compound, symmetry, system, functional, remark, result, experiment
Hf2TiSnO8, "P2, monoclinic", -, DFT-PBE, -, "polycrystalline shear modulus in the Voigt-Reuss-Hill approximation 46.48 GPa; Hill-averaged Young's modulus 127.8 GPa; highest zone-center phonon frequency of the computed cell 776.2 cm-1; energy of mixing ΔE_mix (reference states: HfTiO4 and HfSnO4, both in space group P2/c) 9.531 meV/atom; Hill-averaged Poisson ratio 0.375; longitudinal wave velocity of the polycrystalline aggregate 5.941 km/s", -
AlGa3N4, "P-43m, cubic", -, GW (G0W0@PBE), -, theoretical energy band gap 3.66 eV, "Al0.25Ga0.75N (alloy, amorphous): optical gap = 4.1 eV (film, from transmission cutoff near 300 nm, UV-visible transmission)"
chalcopyrite CdSiAs2, -, -, DFT-PBEsol, -, polycrystalline shear modulus in the Voigt-Reuss-Hill approximation 32.44 GPa; Hill-averaged Young's modulus 83.85 GPa; c11 100.7 GPa; c12 50.62 GPa; c13 54.17 GPa; c33 86.87 GPa, -
Ni4GeSi3, "Pm, monoclinic", -, DFT-PBEsol, -, mean atomic volume 12.1 Å³ per atom, -
Ga2Al2PAs3, P1, "neutral As vacancy (site 3 of 3), 32-atom cell, from the pure elements", PET-OMat-S (machine-learned potential), -, ΔEf 3.37 eV, -
NiSi, Pmmn, -, DFT-PBE, -, electronic density of states near the Fermi level (within about 0.4 eV) 0.270 states/eV per atom, -
B6As2PSb3, P31m, -, DFT-HSE06, -, theoretical energy band gap 1.08 eV, -
GeSiO4(010) surface, "Cmmm, orthorhombic", slab thickness = 6.1 Å, PBEsol+D3(BJ), -, electron affinity (EA) 5.53 eV, -
orthorhombic GeS, "Pnma, orthorhombic", "nanosheet, 4 monolayers", DFT (LDA), -, valence band maximum below the vacuum level 5.10 eV, "GeS (orthorhombic (GeS-type, Pnma)): ionisation energy = 5.7 eV (photoemission)"
spinel Sc2MgS4, -, -, DFT-PBEsol, -, incompressibility 75 GPa, -
Sn2Pt2SbS7, "Cm, monoclinic", two solute atoms near each other, PBE+D3(BJ), doubtful, defect pairing energy (negative when pairing is favourable) 0.803 eV, -
Cu2Ga2SeS3, "I4/mmm, tetragonal", -, SevenNet-0 (machine-learned potential), -, mean atomic volume 17.1 Å³ per atom, -
K4CdAsP, "R3m, rhombohedral", -, DFT-PBEsol, -, mean atomic volume 36.2 Å³ per atom, -
PtHgPb4(100) surface, "I422, tetragonal", slab thickness = 11.3 Å, DFT-r2SCAN, -, electronic density of states near the Fermi level (within about 0.2 eV) 0.509 states/eV per atom, -
BaSrTi2O6, I4mm, "neutral Ti vacancy, 30-atom cell", DFT-PBEsol, "doubtful: the moment doesn't fit the electron count, so bands are partly filled on this k-mesh", theoretical largest energy gap near the Fermi level 1.625 eV; theoretical gap between the highest occupied and lowest unoccupied levels 0.000 eV, "Ba0.5Sr0.5TiO3 (alloy, Pm-3m): optical gap = 3.2 eV (film, spin-coated at 8000 rpm on Si, annealed at 850 C, Tauc plot from reflectance)"
TiSe, Pnma, "(001) surface, 12.5 Å film", DFT (LDA), doubtful: it includes the strain energy of another functional's geometry, E_surf 1.44 J m⁻², -
ThRu2Ge2(100) surface, "I4/mmm, tetragonal", slab thickness = 8.5 Å, DFT-PBEsol, -, E_surf 2.04 J m⁻², -
LaPtGe, "I4_1md, tetragonal", -, DFT-PBEsol, doubtful: it includes the strain energy of another functional's geometry, formation enthalpy -1.08 eV per atom, -
HfZrS3Te, "P3m1, trigonal", "neutral vacant sulfur site (site 2 of 3), 24-atom cell, chemical potentials of the pure elements", SevenNet-l3i5 (machine-learned potential), doubtful: it includes the strain energy of another functional's geometry, ΔEf 3.13 eV, -
SnO, "Pmn2_1, orthorhombic", "nanosheet, 3 monolayers", optB88-vdW, -, electron affinity (EA) 3.22 eV, "SnO (P4/nmm): electron affinity = 3.8 eV (printed film about 4 nm thick, UPS)"
Mo3WS4Se4, "R3m, rhombohedral", "nanosheet, 2 monolayers", r2SCAN+D3(BJ), doubtful, electron affinity (EA) 3.75 eV, -
Ge2TeSe, "Pmc2_1, orthorhombic", -, DFT (LDA), -, hole effective mass mh* harmonically averaged over directions 0.301 m_0, -
C16 Al2Cu(100) surface, -, slab thickness = 8.9 Å, AM05, -, E_vac − EF 3.95 eV, -
wurtzite GaAs(10-10) surface, "P6_3mc, hexagonal", slab thickness = 10.6 Å, PBE+D3, doubtful: it includes the strain energy of another functional's geometry, E_surf 0.66 J m⁻², "GaAs (zinc-blende, F-43m): surface energy = 0.86 J/m² ((110) face)"